Crystal & Space group & Case & Functional & Remark & Result & experiment \\
\hline
PbSi$_4$C$_5$ & R3m, #160 & - & r²SCAN & - & mean electron effective mass 0.43 electron masses & - \\
Fe$_2$RhCo & Cmcm, #63 & -1.5% isotropic strain within the (001) plane & PET-OMat-S (machine-learned potential) & - & energy relative to the unstrained cell 5.806 meV/atom; mean in-plane stress, positive in tension -5.053 GPa & - \\
wurtzite AlN & P63mc & - & LDA & - & elastic Debye temperature 942.0 K & Debye temperature 1000 K (calorimetric, Debye fit to Cp over wide temperature range) \\
Mg2OsH6 & Fm-3m & - & HSE06@PBE & - & calculated band gap 4.6 eV & - \\
GdFe4Al8 & I4/mmm & -0.8% biaxial strain in the (001) plane & GGA-PBEsol & - & volume 14 Å³ per atom & - \\
SrS & Fm-3m, #225 & using the SrSe cell parameters & GGA-PBEsol & - & calculated smallest direct gap 2.970 eV & unstrained SrS (NaCl structure, Fm-3m): smallest direct gap 4.83 eV (2 K, at X) \\
Ru$_2$Co$_2$NiSi$_{10}$ & Cm, #8 & +1% isotropic strain within the (001) plane & GGA-PBEsol & - & lattice constant a 11.91 Å; lattice constant b 5.852 Å; lattice constant c 8.310 Å; density 5.381 g/cm³; mean distance to the nearest neighbour 2.324 Å; shortest distance from Co to its first shell of neighbours 2.298 Å & - \\
KTiOTe & Pmm2 & -1% biaxial strain in the (010) plane & GGA-PBE & - & density of states within about 0.2 eV of the Fermi level 0.621 states/eV per atom; mean Fermi velocity 1.912 10⁵ m/s; spin polarisation near the Fermi level 80.49 %; largest spin moment on one atom 0.913 μB; energy relative to the unstrained cell 1.236 meV/atom; mean in-plane stress, positive in tension -0.712 GPa & - \\
TaNS & C2/m, #12 & - & GGA-PBEsol & - & formation energy -0.8 eV per atom & - \\
Ba2CoWO6 & #225 & - & r²SCAN & - & largest spin moment on one atom 2.700 μB & ordered moment 2 μB (cubic double perovskite, rock-salt ordered, powder, for Co, 2 K, neutron diffraction) \\
HfTi$_2$TaN$_4$ & P2/m, #10 & - & PET-OMat-S (machine-learned potential) & - & bulk modulus 269 GPa & - \\
La2Hg & P63/mmc & - & PET-OMAD-S (machine-learned potential) & doubtful: it relaxed to a cell whose proportions differ from the given one's by over 8% & elastic constant C44 1.40 GPa; Poisson's ratio (Hill average) 0.449 & - \\
ZnSnAs$_2$ & P-4m2, #115 & - & LDA & - & shear modulus (Hill average) 32.09 GPa; Young's modulus (Hill average) 82.62 GPa; energy relative to the I-42d structure 4.95 meV/atom; Poisson's ratio (Hill average) 0.287; longitudinal speed of sound in a polycrystal 4.393 km/s; transverse speed of sound in a polycrystal 2.401 km/s & ZnSnAs2 (I-42d): Young's modulus 97.7 GPa, transverse speed of sound 2.49 km/s \\
bcc Fe & Im-3m, #229 & - & LDA & - & bulk modulus 256 GPa & bulk modulus 168.3 GPa (bcc) \\
NiCu$_2$Zn & P4/mmm, #123 & - & PET-MAD-S 1.6 (machine-learned potential) & - & volume 12 Å³ per atom & volume 12.01 Å³/atom (diffraction) \\
Sn$_2$SSe & Pmm2, #25 & +1% isotropic strain within the (001) plane & CHGNet 0.3.0 (machine-learned potential) & - & volume 27 Å³ per atom & - \\
CuPt-ordered GaAlAs2 & R3m & - & GGA-PBEsol & - & calculated smallest direct gap 0.818 eV & - \\
EuMn2Sb2 & P3m1 & at 6 GPa & GGA-PBE & - & volume 23 Å³ per atom & EuMn2Sb2 (P-3m1) at ambient pressure: volume 27.71 Å³/atom (diffraction) \\
Au2Pb & Fd-3m & +2.4% biaxial strain in the (110) plane & LDA & doubtful & energy relative to the unstrained cell 11.24 meV/atom & - \\
SnSb$_2$Te$_4$ & - & nanosheet & PET-OMat-S (machine-learned potential) & - & lowest optical phonon at the zone centre (negative if imaginary) 29.96 cm⁻¹ & - \\
MgCu$_2$SnTe$_4$ & I-4, #82 & - & BLYP & doubtful: the gap is so narrow that the bands may be crossed or inverted & calculated smallest direct gap 0.029 eV & - \\
La2CoSnO6 & P4/mmm & - & GGA-PBEsol & - & density 7.449 g/cm³; mean distance to the nearest neighbour 2.081 Å; lattice constant a 3.936 Å; lattice constant c 7.936 Å; mean distance from the Sn site to its 6 nearest neighbours 1.994 Å & - \\
MnS & R-3m, #166 & ε_[0001] = -0.8%, uniaxial & MACE-MPA-0 (machine-learned potential) & - & volume 17 Å³ per atom & unstrained MnS (F-43m): volume 21.95 Å³/atom (diffraction) \\
KMnP & P4/nmm & at 8 GPa & LDA & not the ground state & net magnetic moment 0.4 μB per atom & - \\
CsInTi$_2$O$_6$ & I-42m, #121 & 4 GPa & PW91 & - & calculated band gap 1.5 eV & - \\
Ba$_2$HfZrO$_6$ & Fm-3m, #225 & using the Ba$_2$ZrTiO$_6$ cell parameters & SevenNet-0 (machine-learned potential) & - & lowest optical phonon at the zone centre (negative if imaginary) -48.04 cm⁻¹ & - \\
TbCo12B6 & R-3m & - & GGA-PBE & 4f levels left out & calculated gap between filled and empty bands at the mesh's k-points, which can be wider than the band gap (0 if under 0.1 eV) 0.00 eV & - \\
GaAl2 & P-3m1 & - & MACE-MPA-0 (machine-learned potential) & - & volume 17 Å³ per atom & - \\
rock-salt AgCl & Fm-3m & +1.5% uniaxial strain along [110], other dimensions held & MACE-MPA-0+D3(BJ) (machine-learned potential) & - & energy relative to the unstrained cell 0.812 meV/atom; uniaxial stress, positive in tension 0.806 GPa & - \\
orthorhombic BaTiO$_3$ & - & - & GW (G0W0@PBE) & - & calculated smallest direct gap 3.786 eV & BaTiO3 (P4mm): smallest direct gap 3.05 eV (298 K, optical absorption) \\
FeCo$_3$S$_8$ & R-3, #148 & - & PET-OMat-S (machine-learned potential) & - & volume 14 Å³ per atom & - \\
SnWO$_5$ & Pm, #6 & -0.8% isotropic strain within the (001) plane & GGA-PBEsol & - & volume 13 Å³ per atom & - \\